| Crystal | Symmetry | System | Functional | Remark | Result | experiment |
|---|---|---|---|---|---|---|
| La$_2$Co$_2$Al | Immm, No. 71 | - | MACE-MPA-0 (machine-learned potential) | doubtful: it relaxed to a cell whose proportions differ from the given one's by over 8% | average volume per atom 21 Å³/atom | - |
| TaOCl$_2$Br | C2/m, No. 12 | - | HSE06+D3(BJ) | - | computed smallest direct gap 3.826 eV | - |
| VS$_2$ | R3m, No. 160 | -2.4% uniaxial strain parallel to [1$\bar{1}$00] | r2SCAN+D3(BJ) | - | lowest ω$_{opt}$(Γ) (< 0 if imaginary) 218.4 cm-1 | - |
| BiSb$_7$ | R3m, No. 160 | - | HSE06 | - | average volume per atom 32 Å³/atom | - |
| ZrGaTl$_2$ | I4/mmm, No. 139 | - | r2SCAN | - | unit cell dimension a 4.176 Å; c lattice constant 10.04 Å; D$_{calc}$ 10.80 g/cm^3; nearest-neighbor distance averaged over all atoms 2.953 Å | - |
| In$_3$AlP$_3$Sb | R3m, No. 160 | - | vdW-DF2 | - | bulk elastic modulus 44 GPa | - |
| Al$_7$P$_4$Sb$_3$ | R3m, No. 160 | - | r2SCAN | - | formation energy from the elements -0.5 eV atom⁻¹ | - |
| EuBi$_2$O$_4$I | P4/mmm, No. 123 | - | LDA+U | - | maximum atom-resolved spin moment 5.951 Bohr magnetons | - |
| LiLaTe$_2$ | R$\bar{3}$m, No. 166 | - | r2SCAN | - | hole effective mass (harmonic mean over directions) 0.708 m₀ | - |
| BiScSb$_2$S$_6$ | R3m, No. 160 | - | LDA | - | formation energy from the elements -0.9 eV atom⁻¹ | - |
| wolframite-type MgMoO$_4$ | - | -3.6% (001) biaxial strain | PBEsol | - | lowest ω$_{opt}$(Γ) (< 0 if imaginary) 108.7 cm-1; relative permittivity ε$_r$ (electronic contribution, averaged over directions) 5.072; direction-averaged n(0) 2.252 | unstrained MgMoO4 (C2/m): refractive index 1.83 (powder, at 589 nm, middle principal value, grain immersion in white light) |
| MgZn$_2$SeTe$_2$ | P3m1, No. 156 | - | HSE06 | - | computed electronic band gap 1.5 eV | - |
| TaMo6 | R-3m | - | LDA (VWN) | - | DOS near E$_F$ (about ±0.2 eV) 0.517 states/eV per atom | - |
| SnGe | P6$_3$mc, No. 186 | -0.5% uniaxial strain parallel to [0001] | HSEsol | - | DOS near E$_F$ (about ±0.2 eV) 0.011 states/eV per atom | - |
| LaAuZnAl2 | I-4m2 | - | PBEsol | - | average volume per atom 20 Å³/atom | - |
| TiAlSe | P4/nmm | - | optPBE-vdW | - | computed electronic band gap 0.0 eV | - |
| Ga$_3$AlAs$_4$ | Amm2, No. 38 | - | r2SCAN | - | average volume per atom 23 Å³/atom | - |
| GeBi$_2$S$_4$ | R$\bar{3}$m, No. 166 | - | HSE06 | - | computed smallest direct gap 1.219 eV | - |
| Sr$_2$TiRuO$_6$ | Fm$\bar{3}$m, No. 225 | - | r2SCAN | - | average volume per atom 12 Å³/atom | - |
| Al$_4$AsS$_3$ | I4/mmm, No. 139 | +3.6% uniaxial strain parallel to [001] | PBEsol | - | average volume per atom 17 Å³/atom | - |
| NbCo2Cu | Fm-3m | -0.75% biaxial strain in the (001) plane | HSE06 | - | average volume per atom 12 Å³/atom | - |
| Ba2TiFeO6 | Fm-3m | - | LDA | - | DOS near E$_F$ (about ±0.2 eV) 0.298 states/eV per atom; degree of spin polarisation around E$_F$ 14.79 %; maximum atom-resolved spin moment 2.781 Bohr magnetons | - |
| LiScSe$_2$ | R$\bar{3}$m, No. 166 | - | PBEsol | - | elastic Debye temperature θ$_D$ 334.8 K | - |
| Sn$_2$SiC | P3m1, No. 156 | - | optPBE-vdW | - | average volume per atom 22 Å³/atom | - |